1. CuZrHf4 in No. 123: r²SCAN volume 20.6 Å³/atom
2. CuLaMgP2 in No. 156, -2.4% biaxial strain in the (11-20) plane: PET-MAD-S 1.6+D3(BJ) (machine-learned potential) volume 19.6 Å³/atom
3. SnLaMg in No. 129: GGA-PBEsol volume 27.5 Å³/atom
4. TaVC2 in P4/mmm: HSE volume 10.0 Å³/atom
5. ZnCd6Se3Te4 in No. 160: r²SCAN volume 31.5 Å³/atom
6. SbO2At in Cmcm, -2% biaxial strain in the (001) plane: r2SCAN+D3(BJ) volume 19.6 Å³/atom
7. Mo2Ti2C3 in No. 12, +0.75% biaxial strain in the (001) plane: PET-OMat-S (machine-learned potential) volume 11.5 Å³/atom
8. wurtzite SiGe in P63mc, at 4 GPa: rSCAN volume 20.5 Å³/atom
9. InZn2LaGe in No. 44: GGA-PBEsol volume 20.6 Å³/atom
10. Ca2Rh3Co2B4 in Fmmm: BEEF-vdW volume 13.0 Å³/atom
11. zinc blende cadmium(II) selenide: PET-OMat-S (machine-learned potential) volume 29.9 Å³/atom; vs experimental value: CdSe (P63mc): volume 28.05 Å³/atom (diffraction)
12. CdMg5Se6 in No. 157: r²SCAN volume 26.7 Å³/atom